PET-OMat-S (machine-learned potential) predicts that AlWMo (I4mm) (remark: without LO-TO splitting) has a top zone-centre optical mode of 326 1/cm.
WC predicts that epsilon-titanium monoxide has a cell volume per atom of 10.2 A^3/atom. In experiments on TiO (Fm-3m), the volume is 9.89 Å³/atom (diffraction).
PET-MAD-S 1.6 (machine-learned potential) gives PdTiSi₂ (Pmn2₁) a cell volume per atom of 14.3 A^3/atom.
SevenNet-0+D3(BJ) (machine-learned potential) predicts that HfSiO₄ (hafnium orthosilicate) (F222) has a ΔEf of -3.06 eV atom⁻¹. Measurements on HfSiO4 (hafnon (zircon structure), I41/amd) find a formation enthalpy of -2050.6 kJ/mol (298 K, drop solution calorimetry).
PET-OMat-S (machine-learned potential) gives ordered In₀.₅Al₀.₅N (C2) a ΔEf of -0.49 eV atom⁻¹.
MACE-MPA-0 (machine-learned potential) gives Sn₂Hg₂Mn (Fmmm) (remark: without LO-TO splitting) a top zone-centre optical mode of 231 1/cm.
PBEsol gives ZrHf2C2N (P3m1) a cell volume per atom of 12.1 A^3/atom.
GFN1-xTB (tight binding) gives MoW₃S₄Se₄ (Pmm2) (+2% (010) biaxial strain) a calculated direct band gap of 1.071 eV.
PBEsol gives LaZnSn (Ima2) (+0.8% uniaxial strain along [010]) a N(E) within ~0.2 eV of EF of 0.576 states/eV per atom.
LDA predicts that Cd3MnTe4 (Pmm2) has a calculated band gap of 0.80 eV.
PW91 gives GaCuF₄ (Cmmm) (same cell size and shape as CuInF₄) (remark: doubtful) a N(E) within ~0.2 eV of EF of 0.272 states/eV per atom and a spin polarization near the Fermi level of -70.50 %.
SevenNet-0 (machine-learned potential) predicts that CuPTe₂ (P4̄m2) has a cell volume per atom of 26.2 A^3/atom.
PBE gives NiCo₂Fe₂ (R3m) (-3% (0001) biaxial strain) an a of 2.434 Å, a unit-cell parameter c of 31.54 Å, a density of 8.877 g/cm^3, an average distance from each atom to its closest neighbor of 2.434 Å, a shortest Fe–neighbor distance in the first coordination shell of 2.434 Å and a d_max from Fe to its first coordination shell of 2.602 Å.
PBEsol predicts that CoPtNi2Si4 (Pm) (-1% biaxial strain in the (001) plane) has a N(E) within ~0.2 eV of EF of 0.289 states/eV per atom, an energy relative to the unstrained structure of 2.693 meV atom⁻¹ and an avg. in-plane stress (+ = tension) of -3.464 GPa.
vdW-DF-cx predicts that AgAlO2 (P4/mmm) (remark: doubtful) has a N(E) within ~0.2 eV of EF of 0.148 states/eV per atom.
PBE predicts that Pd₂Mn (Pnma) (uniaxial ε_[001] = +1.5%, ε⊥ = 0) has a magnetic moment of 0.00 Bohr magnetons per atom.
PBEsol gives NbTaNa₂O₆ (Fm3̄m) a lowest optical-branch frequency at the BZ center (negative for an imaginary mode) of -120.0 1/cm, a mean clamped-ion dielectric constant of 5.710, a zero-frequency electronic refractive index (directional average) of 2.389 and a linear birefringence (e-ray index minus o-ray index) of 0.000.
PBEsol0 predicts that Zn₂CaP₂ (P3̄m1) has a calculated direct band gap of 2.393 eV.
PBE gives V2O5 (I4/mmm) (on the lattice of Ta2O5) a N(E) within ~0.2 eV of EF of 0.378 states/eV per atom and a largest on-site spin moment of 0.204 Bohr magnetons.
SevenNet-l3i5 (machine-learned potential) predicts that La2HgSnO6 (R-3) has a cell volume per atom of 15.7 A^3/atom.
r²SCAN+D3(BJ)-ATM gives V₂TiRuO₈ (Imm2) a N(E) within ~0.4 eV of EF of 0.292 states/eV per atom.
PBE+U gives CrTl₂O₂F (P3̄m1) a cell volume per atom of 15.5 A^3/atom.
LDA gives InIr₄Zr (F4̄3m) a calculated band gap of 0.00 eV.
MACE-MPA-0 (machine-learned potential) predicts that Mg₆S₂Se₃Te (P3m1) has a cell volume per atom of 26.9 A^3/atom.